First-principles data

Task: estimate the DFT (PBEsol) result for a neutral Co-on-Al antisite defect (Co_Al) (14-fold site) in Ru2CoNiAl4 (R-3m) (supercell size: 32 atoms).
Answer: average DOS within approximately ±0.4 eV of the Fermi level 0.425 states/eV per atom, near-EF spin polarization -19.58 %, total spin magnetic moment of the cell 2.946 Bohr magnetons and max. atomic spin moment ms 1.773 Bohr magnetons

Q: What does MACE-MPA-0 (machine-learned potential) give for R8 germanium (R-3)?
A: The mean atomic volume is 21.6 Å³/atom.
In the lab, Ge (Fd-3m) shows a volume of 22.63 Å³/atom (298 K, diffraction).

Q: What does DFT (PBE) give for the NiFe(10-10) surface (R-3m) (5.1 Å slab)?
A: The average DOS within approximately ±0.2 eV of the Fermi level is 1.109 states/eV per atom, the near-EF spin polarization is -67.06 % and the max. atomic spin moment ms is 2.898 Bohr magnetons.

Q: What does PBE0@PBE give for the (11-20) surface of MgZnTe2 (P3m1) (13.4 Å film)?
A: The calculated Eg^dir is 3.341 eV.

Q: What does DFT (PBEsol) give for a neutral Th-on-Fe antisite defect (Th_Fe) in ThFe2CSi (Cmcm) (supercell size: 30 atoms)?
A: The average DOS within approximately ±0.4 eV of the Fermi level is 0.677 states/eV per atom.

Task: estimate the DFT (PBEsol) result for the neutral As vacancy (V_As) in Al2PAs (R3m) (28-atom cell, μi = μi(pure element)).
Answer: E_form 3.82 eV

Q: What does hybrid DFT (HSE06) give for a 2D form of Sn2ZrPtS8 (remark: doubtful: it includes the strain energy of another functional's geometry)?
A: The enthalpy of mixing from the two-dimensional end members SnPtS4 and SnZrS4 of the same structure type is 29.22 meV/atom.

Task: estimate the PBE+D3(BJ) result for a 2D form of InSbSeTe2 (R3m) (1 layer thick).
Answer: formation energy per atom -0.17 eV per atom

Task: estimate the DFT (PBEsol) result for a Ti atom occupying a Nb lattice site (Ti_Nb) in AlB2-type niobium diboride (+1.2% biaxial strain in the (0001) plane, 1/8 doping).
Answer: average DOS within approximately ±0.4 eV of the Fermi level 0.310 states/eV per atom

Task: estimate the EAM (force field) result for the CoNiAl2(110) surface (P4/mmm) (8.2 Å slab).
Answer: surface energy σ 2.43 J/m²

Q: What does DFT (r2SCAN) give for the In5GaAs6(010) surface (Cm) (13.0 Å slab)?
A: The conduction band minimum below the vacuum level is 4.29 eV.

Q: What does MACE-MPA-0 (machine-learned potential) give for calcium orthoplumbate (Pbam)?
A: The formation energy per atom is -2.30 eV per atom.